First-principles data

WSi3O8 (C2) by PBE -> volume 16.8 Å³ per atom
GaB2N3 (R32) by r2SCAN+D3(BJ) -> volume 10.8 Å³ per atom
fluorite cadmium fluoride (Fm-3m) by PET-OMAD-S (machine-learned potential) -> volume 13.1 Å³ per atom [measured: volume = 13.03 Å³/atom (diffraction)]
ordered W0.125Mo0.875 (P2/m), biaxial ε_∥ = -0.8%, (100) plane by EAM (force field) -> volume 15.6 Å³ per atom
C11b molybdenum disilicide, under 12 GPa by LAK -> volume 12.9 Å³ per atom [measured: MoSi2 (I4/mmm) at ambient pressure: volume = 13.42 Å³/atom (diffraction)]
Cu2BiGaO4 (P-3m1) by r2SCAN -> volume 13.8 Å³ per atom
CsCl-type RbBr (Pm-3m) by PBEsol -> volume 33.9 Å³ per atom [measured: RbBr (Fm-3m): volume = 40.65 Å³/atom (diffraction)]
CrVTe4 (Imma), under 2 GPa by CHGNet 0.3.0 (machine-learned potential) -> volume 25.1 Å³ per atom
iron(II,III) sulfide (Fe3S4) (Fd-3m) by PBE -> volume 15.2 Å³ per atom [measured: volume = 17.20 Å³/atom (diffraction)]
Cu2CdSnO4 (P-3m1), biaxial ε_∥ = +1.6%, (11-20) plane by LDA -> volume 14.2 Å³ per atom
YPb2 (P6/mmm) by PET-MAD-S 1.6 (machine-learned potential) -> volume 29.1 Å³ per atom [measured: YPb2 (Cmcm): volume = 27.77 Å³/atom (diffraction)]
In2NAs (P3m1) by PBEsol -> volume 21.3 Å³ per atom
FePtPdNi (Pmm2), biaxial ε_∥ = +1.2%, (001) plane by EAM (force field) -> volume 13.0 Å³ per atom
Ti2Pt3Se10 (P-3m1) by PBE+D3(BJ) -> volume 20.6 Å³ per atom
TaSiGe2 (R3m) by PBEsol -> volume 22.6 Å³ per atom
AlVGe2 (R3m), under 20 GPa by PET-MAD-S 1.6 (machine-learned potential) (remark: doubtful) -> volume 13.2 Å³ per atom
V6OsGe (Pm-3) by PBE -> volume 13.7 Å³ per atom
ordered CdS0.75Se0.25 (P3m1) by PBE+D3(BJ) -> volume 25.8 Å³ per atom
potassium hexachlorostannate (K2SnCl6) (Fm-3m), under 1 GPa by PET-OMat-S (machine-learned potential) -> volume 27.9 Å³ per atom [measured: K2SnCl6 (Fm-3m) at ambient pressure: volume = 27.45 Å³/atom (diffraction)]
Sn2SSe (R-3m) by MACE-MPA-0 (machine-learned potential) -> volume 26.4 Å³ per atom
FeB-type TiSi (Pnma), -3.6% uniaxial strain along [100] by LDA -> volume 14.0 Å³ per atom
PbGe (F-43m) by AM05 -> volume 32.6 Å³ per atom
Li2PtMnF7 (Imma) by PBE+U -> volume 13.6 Å³ per atom
RbBiO2 (R-3m) by MACE-MPA-0 (machine-learned potential) -> volume 19.3 Å³ per atom